Computed values

Task: estimate the LDA+SOC result for AgPdPtZn (Pmmm).
Answer: DOS within ~0.2 eV of EF 0.430 states/eV per atom and avg. Fermi velocity vF 5.914 10⁵ m/s

Q: What does vdW-DF-cx give for Ag4AlZn2 (I4/mmm)?
A: The calculated Eg is 0.0 eV.

Task: estimate the LDA+SOC result for ReFe2Ni (P4/mmm) (at 2.5 GPa).
Answer: net magnetic moment μ 0.4 Bohr magnetons per atom

Q: What does DFT-PBEsol give for Sc2GaN3 (P-3m1) (-0.5% biaxial strain in the (0001) plane)?
A: The mean atomic volume is 10 A^3/atom.

Task: estimate the vdW-DF-C09 result for Sc2Zn3Zr (P4/mmm).
Answer: DOS within ~0.2 eV of EF 0.932 states/eV per atom

Q: What does r2SCAN0 give for Hg3Sb2Br2 (P-1)?
A: The calculated Eg is 1.2 eV.

Q: What does DFT-PBEsol give for CsKNa2Te2 (P-3m1)?
A: The formation energy is -1.0 eV per atom.

Measurements on CdP2 (P43212) find a band gap of 2.02 eV (single crystal, 293 K).
Q: What does DFT-HSE06 give for CdP2 (Pna2_1)?
A: The calculated lowest direct band-gap energy E_dir is 2.430 eV.